* S2 Si1 (P6322): N12 cell volume per atom 27 Å^3/atom [experiment: S2 Si1 (I-42d): volume 21.34 Å³/atom (diffraction)]
* A15 V3Sn, +1% (001) biaxial strain: DFT (LDA) cell volume per atom 14 Å^3/atom [experiment: unstrained V3Sn (Pm-3n): volume 15.44 Å³/atom (diffraction)]
* CdHg2ZnS4 (R3m): DFT (PBEsol) cell volume per atom 24 Å^3/atom
* Cu2 Mg1 O4 Si1 (C2/m): DFT (PBEsol) cell volume per atom 10 Å^3/atom